mBEEF run on FeB in Cmcm, +1.2% biaxial strain in the (001) plane finished: D(E) averaged from about 0.2 eV below to about 0.2 eV above E_F = 0.503 states/eV per atom, Fermi-surface average of v_F = 3.652 10⁵ m/s, spin polarization near E_F = -51.34 %, max. atomic spin moment m_s = 1.981 Bohr magnetons, strain energy = 3.642 meV per atom, half-trace of the in-plane stress tensor (compression negative) = 5.967 GPa [experiment: unstrained FeB (Pnma): ordered moment = 1.1 μB (for Fe, 4 K, magnetisation)]
TASK run on VMoSSe3 in P3m1, on the lattice of TaMoSSe3 finished: max. atomic spin moment m_s = 1.378 Bohr magnetons
r2SCAN meta-GGA run on SrAgGaN in No. 129, keeping the SrCuGaN lattice finished: average nearest-neighbor distance = 2.156 angstrom, average distance from the Ag site to its 8 nearest neighbors = 2.639 angstrom
HSE06 hybrid DFT run on La₆InAgZn₄ in No. 139 finished: minimum optical phonon frequency ω_min at the Γ point (imaginary modes negative) = 30.34 cm-1
r2SCAN meta-GGA run on K₃Sc₃Se₂STe₃ in No. 8, -0.8% uniaxial strain parallel to [100] (remark: without LO-TO splitting) finished: highest Γ-point phonon frequency = 275 cm-1
DFT-LDA run on ordered MnFe₂Al₁.₅In₁.₅ in No. 139 finished: net magnetization = 0.89 μB per atom
DFT-LDA run on CsKLi₂ZrSe₄ in No. 3, -2% uniaxial strain parallel to [100] finished: calculated minimum direct energy gap = 2.392 eV
evGW@r2SCAN run on PbTi₂O₅ in No. 59 finished: calculated minimum direct energy gap = 5.458 eV